Simulation summary

Mg3HfTi2N6 (space group C2/m); DFT (LDA) (remark: doubtful); one-third of the trace of the high-frequency dielectric tensor 10.75; direction-averaged n(0) 3.279
zinc tin diphosphide (ZnSnP2) (space group P-4m2); DFT-r2SCAN (remark: doubtful); one-third of the trace of the high-frequency dielectric tensor 10.66; average lattice thermal conductivity at 300 K 48.33 W/m-K; in-plane (⊥ c) lattice thermal conductivity at 300 K 50.56 W/m-K; c-axis κ_lat at 300 K 43.88 W/m-K; κl,avg (300 K, no isotope scattering) 57.54 W/m-K; direction-averaged n(0) 3.265; vs lab value: ZnSnP2 (I-42d): thermal conductivity = 4.2 W/(m K) (polycrystal, 300 K, flash thermal diffusivity); ZnSnP2 (sphalerite, F-43m): electronic permittivity = 8.3